Within PET-OMat-S+D3(BJ) (machine-learned potential), CdAuF5 in P-1 is found to have a volume of 16.6 Å³/atom. NaGaTe2 in P-4m2 was studied in HLE17, where its median ħω of optical transitions equals 4.792 eV. Within r²SCAN+rVV10, SrLaAg2Si2 in Pmma is found to have a near-Fermi-level density of states (DOS, window half-width ≈ 0.4 eV) of 0.476 states/eV per atom. Within LDA, a two-dimensional crystal of As₂Sb₂STe₅ is found to have an electron affinity χ of 4.31 eV. Experiment gives C16H8F4I2N2O2 (P-1) a volume of 12.67 Å³/atom (90 K, diffraction). Within r²SCAN+D3(BJ), C₁₆H₈F₄I₂N₂O₂ in P1̄, No. 2 is found to have a volume of 12.6 Å³/atom. the chromium titanium niobium nitride CrTiNbN₃ in P3m1, No. 156 was studied in r²SCAN, where its magnetic moment equals 0.41 μB/atom. the molybdenum vanadium silicide Mo₂VSi₂ in P4/mbm, No. 127 (biaxially strained by -2.4% in the (001) plane) was studied in r²SCAN, where its volume equals 13.6 Å³/atom. As measured, Bi2S3 (Pnma) has an electron mass of 0.76 m_e (polycrystal, 3.4e+19 carriers per cm³, 295 K). the bismuth sulfide Bi₂S₃ in Pccn, No. 56 was studied in GGA-PBEsol, where its me* equals 0.63 m0. the scandium bismuth sulfide ScBiS₃ in R3c, No. 161 (biaxially strained by -1% in the (0001) plane) was studied in HSE (remark: doubtful: two programs disagree under PBEsol), where its harmonic mean of the directional hole effective masses equals 0.940 m0. A sheet of GdI3 was studied in HISS, where its magnetic moment equals 1.75 μB/atom. Measurements on LaCrO3 (Pnma) find an optical gap of 3.4 eV (orthorhombic, optical measurement). Within LAK, the lanthanum chromium oxide LaCrO₃ in Pnma, No. 62 (remark: not the ground state) is found to have a calculated band gap of 2.03 eV. Within GGA-PBEsol, MoNiCuAl intermetallic in P4mm, No. 99 (biaxially strained by -1% in the (100) plane) is found to have a near-Fermi-level density of states (DOS, window half-width ≈ 0.2 eV) of 0.503 states/eV per atom, a mean Fermi speed of 4.719 10⁵ m/s, a strain energy of 2.325 meV atom⁻¹ and an average in-plane stress (tensile positive) of -2.756 GPa. Within r²SCAN, the calcium lanthanum oxide CaLa₂O₄ in Cmcm, No. 63 is found to have a formation enthalpy of -3.45 eV per atom. Within r²SCAN, N in Immm, No. 71 (external pressure of 1.5 GPa) (remark: doubtful) is found to have a harmonic mean of the directional hole effective masses of 4.199 m0. Ag₆Si₂O₇ in P2/c, No. 13 (+3% uniaxial deformation along [010]) was studied in GGA-PBEsol, where its calculated smallest valence-to-conduction band gap at the same k-point equals 0.508 eV. Ga₆InP₃As₄ in R3m, No. 160 (under biaxial strain of +3% in the (0001) plane, other dimensions fixed) was studied in r²SCAN, where its calculated smallest valence-to-conduction band gap at the same k-point equals 0.714 eV.